Ca2HgNSb (space group P4/mmm); SCAN; density of states within about 0.2 eV of the Fermi level 0.274 states/eV per atom
rutile-type ruthenium oxide, -1.5% biaxial strain in the (110) plane; MS1; volume 10.3 Å³/atom [observed: unstrained RuO2 (P42/mnm): volume 10.45 Å³/atom (diffraction)]
VSTe (space group P-6m2, hexagonal); HSE06+D3(BJ); calculated band gap 0.00 eV
SrRu2Si2 (space group I4/mmm); HSE; formation energy -0.79 eV/atom
hexagonal CsGe2KPd (space group P-6m2, #187), (10-10) in-plane biaxial strain of +1%; SOGGA; energy relative to the unstrained cell 2.007 meV/atom; mean in-plane stress, positive in tension 0.820 GPa
LiYTe2 (space group R-3m); GGA-PBEsol; electron effective mass 0.36 m_e
KCdSbCl6 (space group P312), -2% biaxial strain in the (0001) plane; HISS+SOC; calculated band gap 4.39 eV
cyclohexasulfur (sulphur), at 0.5 GPa; HSE06+D3; volume 24.3 Å³/atom [observed: S (R-3) at ambient pressure: volume 23.56 Å³/atom (183 K, diffraction)]
Ga<sub>2</sub>SeS<sub>3</sub> (space group P1, triclinic); GGA-PBEsol; volume 21.6 Å³/atom
GaLiSSe (space group I2<sub>1</sub>2<sub>1</sub>2<sub>1</sub>, orthorhombic), -2% biaxial strain in the (010) plane; r²SCAN; calculated band gap 3.21 eV
PdV<sub>2</sub>SrO<sub>8</sub> (space group P-3, trigonal); HISS; calculated smallest direct gap 4.276 eV
PbFCl-type lanthanum fluoride selenide; LDA; hole mass (harmonic mean over directions) 0.472 m_e
NbRhAl2 (space group P4/mmm); r²SCAN; volume 14.9 Å³/atom
ZnInYLa (space group F-43m, cubic); GGA-PBEsol (remark: without LO-TO splitting); highest zone-center phonon 136 cm-1
Ir2Cu2Pd (space group R-3m); GGA-PBEsol; bulk modulus 249 GPa
Ba2ZnSi (space group R3m); PET-OMAD-S (machine-learned potential); elastic constant C11 60.07 GPa; elastic constant C12 8.03 GPa; elastic constant C13 -1.07 GPa; elastic constant C33 -2.87 GPa; elastic constant C44 -0.69 GPa